First-principles data

vdW-DF-cx gives a Va$_\text{Hf}^{0}$ center (site 1 of 2) in AlHf$_2$VO$_8$ (space group I$\bar{4}$, tetragonal) (vs. pure elements, 24 atoms/cell) (remark: doubtful: it includes the strain energy of another functional's geometry) a formation energy E$_f$ of 16.18 eV. LDA gives 4H-SnS$_2$ a computed energy gap of 0.86 eV. Measurements on it find a band gap of 2.22 eV (4-layer polytype, optical absorption). GGA-PBE gives PbSiC$_2$ (space group P3m1, trigonal) an a-axis lattice constant of 3.417 Å and a cell length c of 22.77 Å. GGA-PBEsol predicts that the La_Rb defect in hexagonal Mo₃RbTe₃ (space group P6₃/m) (1 in 4) (remark: doubtful) has a substitution energy of 0.11 eV. GGA-PBEsol predicts that In$_3$Al$_3$AsP$_5$ (space group Cm, monoclinic) has a reciprocal of the direction-averaged inverse hole effective mass of 0.287 m_0 and a mixing energy relative to InAlAs$_2$ and InAlP$_2$ in the Cm structure of 3.481 meV/atom. GGA-PBEsol predicts that AlInCO (space group P3m1, trigonal) has a K$_0$ of 116 GPa. r²SCAN gives MgHgSeTe (space group Cm, monoclinic) an average volume per atom of 31.0 Å³ per atom. PET-OMAD-S (machine-learned potential) gives Si2GeC (space group P-4m2) a maximum zone-centre vibrational frequency of the computational cell of 638.3 cm-1. GGA-PBE gives the ZrTi$_2$N$_3$ (10$\bar{1}$0) surface (space group P$\bar{3}$m1, trigonal) (film 8.0 angstroms in thickness) (remark: doubtful: it includes the strain energy of another functional's geometry) an E$_{surf}$ of 2.61 J/m². GGA-PBEsol predicts that a Zn$_\text{Tl}$ center in LiCa$_2$Tl (space group Fm$\bar{3}$m, cubic) (1 out of 8) has an a-axis lattice constant of 7.595 Å, an avg. dopant–NN distance (8 neighbors) of 3.253 Å and a change in cell volume per atom of -0.646 %. GGA-PBEsol gives a (010)-oriented slab of InSn (slab thickness ca. 10 Å, Miller indices {110} referred to the underlying cubic lattice) a computed energy gap of 0.00 eV. GGA-PBE predicts that the (11-20) surface of PdNiSeTe (space group P3m1) (7.9 Å film) has an average nearest-neighbor distance of 2.474 Å, a height difference between the highest and lowest nuclei in the film of 6.287 Å and a closest atom–atom distance of 2.338 Å.